Simulation summary

DFT-LDA gives Na2PbSnCl6 (R3, #146) an atomic volume of 26.2 Å^3/atom.

BLYP+SOC predicts that Ti3MoGe2 (P4/mmm) has an electronic density of states near the Fermi level (within about 0.2 eV) of 0.805 states/eV per atom.

DFT (PBEsol) gives Ti2Pt2GeSi (R3m) (-1% biaxial strain in the (0001) plane) (remark: doubtful) an ε(0) of 23.2.

WC gives AuSn (Fddd, #70) an atomic volume of 22.2 Å^3/atom. Experimentally, AuSn (P63/mmc) has a volume of 22.35 Å³/atom (diffraction).

mBJ predicts that NaCa2PO (P4/mmm) has a mh* (harmonic average over directions) of 0.376 m_0.

HSE06 hybrid DFT gives Ba2Sr2P2O (I4/mmm) (+1% biaxial strain in the (001) plane) (remark: without LO-TO splitting) an ω_max(Γ) of 318 cm⁻¹.

WC gives LiScAgAl (I-4m2, #119) a theoretical band-gap energy of 0.00 eV.

HSE12s+SOC predicts that W5MoSi2 (P-4m2, #115) (on the lattice of V5MoSi2) has an electronic density of states near the Fermi level (within about 0.2 eV) of 0.287 states/eV per atom.

r²SCAN+SOC gives MnAg3S4 (I-42m, #121) a magnetic moment per atom of 0.25 μB/atom.

rev-vdW-DF2 predicts that InAl5N4P2 (R3, #146) (remark: doubtful: it includes the strain energy of another functional's geometry) has a ΔEf of -0.84 eV atom⁻¹.

PBEsol+DMFT predicts that ZrTi (P-3m1, #164) (4 + 4 superlattice) has a maximum PM-phase persistent d-shell moment of 0.147 μ_B, a max. instantaneous d moment of 1.671 μ_B and a m*/m_band of 1.107.

r²SCAN+D3(BJ) gives Hf2S3Se (C2/m, #12) (remark: doubtful) an electron effective mass m* of 0.47 m_0.

HISS gives Ag2InGaSSe3 (P1, #1) a mh* (harmonic average over directions) of 0.395 m_0, a G_VRH of 18.88 GPa, an E_VRH of 50.99 GPa, a highest Gamma-point phonon wavenumber of the calculated cell of 344.8 cm⁻¹, an enthalpy of mixing ΔH_mix from the C2 end members Ag2In2SSe3 and Ag2Ga2SSe3 of 0.625 meV atom⁻¹ and an isotropic Poisson ratio (VRH) of 0.350.

optB88-vdW gives rhombohedral CdSnO3 (+2.4% biaxial strain in the (10-10) plane) a theoretical band-gap energy of 1.07 eV. As measured, unstrained CdSnO3 (ilmenite, R-3) has a band gap of 3.07 eV.

PBE0-1/3+SOC predicts that CsRbGe2F6 (Pm, #6) has a theoretical band-gap energy of 6.28 eV.

PET-OMAD-S (machine-learned potential) predicts that MgCdTe2 (P4/mmm, #123) (remark: without LO-TO splitting) has an ω_max(Γ) of 163 cm⁻¹.

DFT (PBEsol) predicts that Sr2Co2GaGe (P4mm, #99) has an atomic volume of 21.9 Å^3/atom.

SevenNet-0 (machine-learned potential) predicts that Sr3VBiO8 (R3m, #160) has a lowest zone-centre optic mode frequency (negative when imaginary) of -149.3 cm⁻¹.

r2SCAN meta-GGA gives YClBr2 (C2/m, #12) (+0.75% biaxial strain in the (001) plane) a theoretical min. direct gap of 4.566 eV.

PET-OMat-S (machine-learned potential) gives PdRhIn2 (P4/mmm) a ΔEf of -0.44 eV atom⁻¹.

Tersoff (force field) predicts that Ge3Si11 (R3m) (+1.6% uniaxial strain along [1-100]) has a lowest zone-centre optic mode frequency (negative when imaginary) of 54.43 cm⁻¹.

WC+SOC gives Nb3Rh (Pm-3n) a theoretical band-gap energy of 0.00 eV. In experiments on it, the band gap is 0 eV (a metal, no gap).

DFT (PBEsol) gives Ta2Pd (P4/nmm, #129) an electronic density of states near the Fermi level (within about 0.2 eV) of 0.806 states/eV per atom, a G_VRH of 74.98 GPa, an E_VRH of 201.7 GPa, a C11 of 282.3 GPa, a C12 of 196.6 GPa and a C13 of 176.8 GPa.

GAM gives Si2Ge3C (Cm, #8) an electronic density of states near the Fermi level (within about 0.2 eV) of 0.070 states/eV per atom.